Simulation summary

Within optB86b-vdW, Li2ZnSnSe4 (space group Pc) is found to have a lattice constant a of 6.744 angstrom, a b-axis lattice constant of 7.072 angstrom, a lattice parameter c of 10.721 angstrom and a ∠(a, c) of 128.94 °. As measured, Li2ZnSnSe4 (Pc) has a = 6.685, b = 7.03 Å (single crystal, 296 K, single-crystal X-ray diffraction, on the paper's own axes).
Within HSE06+D3, Y5Pb3 (space group P63/mcm, #193) is found to have a lattice constant a of 8.876 angstrom and a lattice parameter c of 6.494 angstrom.
Within HSE06+D3, L12 FePd3 is found to have a lattice constant a of 3.813 angstrom. In the lab, it shows a = 3.84 Å (L1_2 (AuCu3 type)).
delafossite CuInO2 was studied in vdW-DF2, where its lattice constant a equals 3.427 angstrom and its lattice parameter c equals 17.783 angstrom. Experiment gives it a = 3.292, c = 17.388 Å (delafossite).